{"formula": "ordered Hg₀.₄Cd₀.₄Zn₀.₂Te", "sg": "I4̄m2", "xc": "HSE06+D3", "volume [Å³/atom]": 32}
{"formula": "BaSrMgTeO₆", "sg": "F4̄3m", "xc": "HSE06 hybrid DFT", "magnetic moment [μB/atom]": 0.0}
{"formula": "Ni₇GeAs₂", "sg": "I4/mmm", "xc": "r2SCAN meta-GGA", "calculated band gap [eV]": 0.0}
{"formula": "Zn15SnGe16As8P24", "sg": "P1", "xc": "r2SCANh", "magnetic moment [μB/atom]": 0.0}
{"formula": "AuSbTe", "sg": "C2/c", "xc": "r2SCAN+rVV10", "density [g/cm³]": 9.09, "energy above competing phases [meV/atom]": -37, "cohesive energy [eV/atom]": 3.16}
{"formula": "tritin tetroxide", "sg": "P2₁/c", "xc": "HSE06 hybrid DFT", "calculated band gap [eV]": 2.7, "experiment": "Sn3O4 (P21/c): band gap = 2.46 eV (powder, nanostructure, UV-vis diffuse reflectance)"}
{"formula": "Cd12Zn3GeS16", "sg": "I-43m", "xc": "r2SCANh", "formation energy [eV/atom]": -0.8}
{"formula": "Sc2ZrN3", "sg": "Immm", "case": "interstitial Ne", "xc": "r2SCAN meta-GGA", "binding energy of one added Ne atom [eV]": -6.79, "volume that one added Ne atom takes up [Å³]": 13.6, "change of the cell's net moment with one Ne atom added [μB]": 0.00}
{"formula": "Y₈C₃O₂", "sg": "C2/m", "xc": "r2SCAN meta-GGA", "formation energy [eV/atom]": -1.3}
{"formula": "Ag₁₃In₂ (113̄)", "sg": "P1̄", "xc": "RPBE", "remark": "on (11−3), next to Ag and In", "barrier to splitting gaseous N2 in RPBE [eV]": 5.64, "energy of N2's fragments side by side in RPBE [eV]": 5.44, "transition-state energy for splitting N2 in RPBE [eV]": 5.637}
{"formula": "Y2RhSi2", "sg": "C2/m", "xc": "r2SCAN meta-GGA", "magnetic moment [μB/atom]": 0.1}
{"formula": "Y₂In₃ (100)", "sg": "P4/mbm", "xc": "r2SCAN meta-GGA", "surface energy [J/m2]": 1.0}
{"formula": "ordered CdSe₀.₂S₀.₈", "sg": "R3m", "case": "Cd-site Ag (Ag_Cd)", "xc": "the study of a defect (r2SCAN+rVV10, against HSE06's band edges, with one trapped carrier's self-interaction removed)", "defect's formation energy in mid-gap, under the growth that favours it [eV]": 0.66}
{"formula": "Mg2HgS3", "sg": "Fdd2", "xc": "HSE06 hybrid DFT", "calculated least direct gap [eV]": 2.79, "calculated band gap with spin-orbit coupling [eV]": 2.78}
{"formula": "CaPb(BO₃)₂", "sg": "R3̄", "case": "non-spin-polarized", "xc": "r2SCAN meta-GGA", "formation energy [eV/atom]": -2.4}
{"formula": "Y₂Co₅B₄ (010)", "sg": "Fmmm", "xc": "r2SCAN meta-GGA", "surface energy [J/m2]": 2.1}
{"formula": "BaNi₂(AsO₄)₂", "sg": "R3̄", "xc": "r2SCAN+U+rVV10", "largest atomic moment [μB]": 1.71, "magnetisation [T]": 0.00, "lead of parallel spins over the best other order [meV per magnetic atom]": -4, "experiment": "ordered moment = 2 μB (for Ni, 4.2 K, neutron diffraction)"}
{"formula": "Er₂CuAl", "sg": "P4/mmm", "xc": "r2SCAN+rVV10", "shear modulus [GPa]": 44, "Young's modulus [GPa]": 110}
{"formula": "Ti3Nb3Sn2", "sg": "R32", "xc": "r2SCAN meta-GGA", "remark": "the magnetic order is undecided", "magnetic moment [μB/atom]": 0.2}
{"formula": "HfPtGe (112)", "sg": "Pnma", "xc": "r2SCAN meta-GGA", "work function [eV]": 4.5}
{"formula": "LiGdTe₂", "sg": "R3̄m", "xc": "HSE06 hybrid DFT", "calculated band gap [eV]": 1.3}
{"formula": "Ti₆PtSb (312)", "sg": "Pm3̄", "xc": "DFT (PBEsol)", "surface energy [J/m2]": 2.2}
{"formula": "CaPd₂Ge₂", "sg": "I4/mmm", "xc": "r2SCAN meta-GGA", "shear modulus [GPa]": 32, "Young's modulus [GPa]": 86}
{"formula": "Y₁₆C₂₈O", "sg": "P1", "case": "non-spin-polarized", "xc": "r2SCAN meta-GGA", "formation energy [eV/atom]": -0.5}
{"formula": "Li2BaGeS4", "sg": "I-42m", "xc": "r2SCAN meta-GGA", "density [g/cm³]": 3.23, "energy above competing phases [meV/atom]": -24, "cohesive energy [eV/atom]": 4.05, "experiment": "density = 3.303 g/cm³ (tetragonal, calculated from X-ray cell)"}
{"formula": "olivine-type Mg₂SnS₄", "xc": "the study of doping limits (r2SCAN, against HSE06's band edges)", "n-type doping limit below the conduction-band bottom [eV]": 0.547, "p-type doping limit above the valence-band top [eV]": 0.95}
{"formula": "CuSn₂As₃ (010)", "sg": "Cc", "xc": "r2SCAN meta-GGA", "adsorption energy of O by r2SCAN [eV]": 0.982, "adsorption energy of OOH by r2SCAN [eV]": 3.24, "adsorption energy of O less that of OOH by r2SCAN [eV]": -2.26}
{"formula": "ordered Mg₀.₇₅Cd₀.₂₅Se", "sg": "P4̄3m", "xc": "r2SCAN+rVV10", "density [g/cm³]": 3.91, "energy above competing phases [meV/atom]": 19, "cohesive energy [eV/atom]": 3.47}
{"formula": "NiAs-type platinum monobismuthide (213̄0)", "xc": "r2SCAN+rVV10", "work function [eV]": 4.4}
{"formula": "TiZn₂Ge (111)", "sg": "P4/mmm", "xc": "DFT (PBEsol)", "work function [eV]": 4.5}
{"formula": "Zr3AlN", "sg": "Pm-3m", "xc": "r2SCAN+rVV10", "magnetic moment [μB/atom]": 0.0}
{"formula": "Zr₅Al₃N (112̄2)", "sg": "P6₃/mcm", "xc": "r2SCAN meta-GGA", "work function [eV]": 3.6}